{"compound": "CuPtCd4", "space_group": "No. 123", "method": "HISS", "density of electronic states g(E) within roughly 0.4 eV on either side of the Fermi level [states/eV per atom]": 0.340}
{"compound": "CuAl", "space_group": "No. 221", "method": "GGA-PBEsol", "density of electronic states g(E) within roughly 0.4 eV on either side of the Fermi level [states/eV per atom]": 0.323, "highest Γ-point phonon frequency of the simulation cell [cm-1]": 322.2}
{"compound": "ScZn2", "space_group": "No. 191", "method": "BEEF-vdW", "density of electronic states g(E) within roughly 0.4 eV on either side of the Fermi level [states/eV per atom]": 0.738}
{"compound": "MnAl2", "space_group": "No. 123", "method": "DFT-LDA", "density of electronic states g(E) within roughly 0.4 eV on either side of the Fermi level [states/eV per atom]": 0.741, "spin polarization ratio near the Fermi energy [%]": 12.36, "largest single-site spin moment (m_max) [Bohr magnetons]": 1.014}
{"compound": "Zr2PdAs3", "space_group": "No. 115", "method": "GGA-PBEsol", "density of electronic states g(E) within roughly 0.4 eV on either side of the Fermi level [states/eV per atom]": 0.446}
{"compound": "SnGe2Sb2Te6", "space_group": "No. 160", "system": "under 6 GPa pressure", "method": "HSE", "density of electronic states g(E) within roughly 0.4 eV on either side of the Fermi level [states/eV per atom]": 0.203}
{"compound": "HfPtGa", "space_group": "P-6m2", "method": "DFT-LDA", "density of electronic states g(E) within roughly 0.4 eV on either side of the Fermi level [states/eV per atom]": 0.529}
{"compound": "La3Y3In2GaGe3", "space_group": "No. 5", "method": "r2SCAN+SOC", "density of electronic states g(E) within roughly 0.4 eV on either side of the Fermi level [states/eV per atom]": 0.680, "mixing energy relative to LaYGaGe and LaYInGe in the Amm2 structure [meV per atom]": 4.555}
{"compound": "TaNb3Ru4", "space_group": "No. 44", "method": "SCAN", "density of electronic states g(E) within roughly 0.4 eV on either side of the Fermi level [states/eV per atom]": 0.834}
{"compound": "pyrochlore Lu2V2O7", "system": "+2.4% [110] uniaxial strain", "method": "GGA-PBEsol", "density of electronic states g(E) within roughly 0.4 eV on either side of the Fermi level [states/eV per atom]": 0.476, "spin polarization ratio near the Fermi energy [%]": 97.82, "largest single-site spin moment (m_max) [Bohr magnetons]": 0.897, "strain energy per atom [meV per atom]": 4.201, "σ_uniaxial (tensile > 0) [GPa]": 5.112, "experiment": "unstrained Lu2V2O7 (Fd-3m): ordered moment 0.97 μB (powder, for V, 5 K, SQUID saturation moment per V)"}
{"compound": "NbCrMo", "space_group": "No. 74", "method": "HSE", "density of electronic states g(E) within roughly 0.4 eV on either side of the Fermi level [states/eV per atom]": 0.681, "highest Γ-point phonon frequency of the simulation cell [cm-1]": 380.1, "mixing energy relative to NbCr2 and NbMo2 in the Fd-3m structure [meV per atom]": 20.92}
{"compound": "chromium disulfide (CrS2)", "space_group": "No. 164", "method": "r2SCAN+rVV10", "density of electronic states g(E) within roughly 0.4 eV on either side of the Fermi level [states/eV per atom]": 0.539, "spin polarization ratio near the Fermi energy [%]": 70.83, "highest Γ-point phonon frequency of the simulation cell [cm-1]": 330.0, "largest single-site spin moment (m_max) [Bohr magnetons]": 2.541}
{"compound": "HfZrTi2Ge2Si6", "space_group": "No. 5", "method": "MS2", "density of electronic states g(E) within roughly 0.4 eV on either side of the Fermi level [states/eV per atom]": 0.342}
{"compound": "AgCuSn", "space_group": "Pmc21", "method": "r2SCAN+D3(BJ)", "density of electronic states g(E) within roughly 0.4 eV on either side of the Fermi level [states/eV per atom]": 0.315}
{"compound": "Ta2MoVS8", "space_group": "No. 25", "method": "r2SCAN+rVV10", "density of electronic states g(E) within roughly 0.4 eV on either side of the Fermi level [states/eV per atom]": 0.317, "spin polarization ratio near the Fermi energy [%]": -11.47, "largest single-site spin moment (m_max) [Bohr magnetons]": 1.363}
{"compound": "In5Ga2N5As2", "space_group": "No. 160", "system": "under 3 GPa pressure", "method": "DFT-LDA", "density of electronic states g(E) within roughly 0.4 eV on either side of the Fermi level [states/eV per atom]": 0.109}
{"compound": "RuGa2", "space_group": "P4/mmm", "method": "GAM", "density of electronic states g(E) within roughly 0.4 eV on either side of the Fermi level [states/eV per atom]": 0.427}
{"compound": "Sc3IrPt2", "space_group": "No. 12", "method": "HISS", "remark": "doubtful: the cells may differ in a second way, such as a distortion that only some of them made, so their differences needn't come from the stated change", "density of electronic states g(E) within roughly 0.4 eV on either side of the Fermi level [states/eV per atom]": 0.414}
{"compound": "MnCu", "space_group": "P4/mmm", "method": "OFR2", "density of electronic states g(E) within roughly 0.4 eV on either side of the Fermi level [states/eV per atom]": 0.619, "largest single-site spin moment (m_max) [Bohr magnetons]": 3.428}
{"compound": "Ba2Sr2Zn4Si3Ge", "space_group": "No. 107", "method": "DFT-LDA", "remark": "doubtful", "density of electronic states g(E) within roughly 0.4 eV on either side of the Fermi level [states/eV per atom]": 0.201}
{"compound": "Ca2EuZn2Ga", "space_group": "No. 139", "method": "r²SCAN", "density of electronic states g(E) within roughly 0.4 eV on either side of the Fermi level [states/eV per atom]": 1.119, "spin polarization ratio near the Fermi energy [%]": 50.00, "Voigt–Reuss–Hill shear modulus [GPa]": 26.06, "Young's modulus (Voigt–Reuss–Hill average) [GPa]": 63.77, "highest Γ-point phonon frequency of the simulation cell [cm-1]": 189.0, "largest single-site spin moment (m_max) [Bohr magnetons]": 6.856}
{"compound": "Hf4ZrTiN4", "space_group": "No. 10", "method": "r²SCAN", "density of electronic states g(E) within roughly 0.4 eV on either side of the Fermi level [states/eV per atom]": 0.409, "highest Γ-point phonon frequency of the simulation cell [cm-1]": 553.8, "mixing energy relative to Hf2ZrN2 and Hf2TiN2 in the R-3m structure [meV per atom]": 11.20}
{"compound": "La3AsP", "space_group": "No. 12", "method": "r²SCAN", "density of electronic states g(E) within roughly 0.4 eV on either side of the Fermi level [states/eV per atom]": 0.767, "highest Γ-point phonon frequency of the simulation cell [cm-1]": 254.1, "mixing energy relative to La3P2 and La3As2 in the P-3m1 structure [meV per atom]": 2.851}
{"compound": "BaZnSn", "space_group": "No. 63", "method": "SOGGA", "density of electronic states g(E) within roughly 0.4 eV on either side of the Fermi level [states/eV per atom]": 0.414}
{"compound": "antiperovskite La3AlC", "method": "TPSS", "density of electronic states g(E) within roughly 0.4 eV on either side of the Fermi level [states/eV per atom]": 0.800}
{"compound": "CrFe5Ir2N2", "space_group": "I4/mmm", "method": "r²SCAN", "remark": "doubtful: two programs disagree under PBEsol", "density of electronic states g(E) within roughly 0.4 eV on either side of the Fermi level [states/eV per atom]": 0.650}
{"compound": "Ir2ZnGa", "space_group": "I4/mmm", "method": "optB88-vdW", "density of electronic states g(E) within roughly 0.4 eV on either side of the Fermi level [states/eV per atom]": 0.288}
{"compound": "Si2GeP4", "space_group": "No. 74", "method": "optB86b-vdW", "density of electronic states g(E) within roughly 0.4 eV on either side of the Fermi level [states/eV per atom]": 0.401}
{"compound": "CoSn2", "space_group": "Fm-3m", "method": "DFT-LDA", "density of electronic states g(E) within roughly 0.4 eV on either side of the Fermi level [states/eV per atom]": 0.547}
{"compound": "YZn2AlGa", "space_group": "No. 22", "method": "r²SCAN", "density of electronic states g(E) within roughly 0.4 eV on either side of the Fermi level [states/eV per atom]": 0.233, "highest Γ-point phonon frequency of the simulation cell [cm-1]": 299.0, "mixing energy relative to YZn2Ga2 and YZn2Al2 in the I4/mmm structure [meV per atom]": -2.564}
{"compound": "TiIrPt2", "space_group": "P4/mmm", "method": "WC", "density of electronic states g(E) within roughly 0.4 eV on either side of the Fermi level [states/eV per atom]": 0.511}
{"compound": "Ru2Ge", "space_group": "No. 71", "method": "OFR2", "density of electronic states g(E) within roughly 0.4 eV on either side of the Fermi level [states/eV per atom]": 0.966}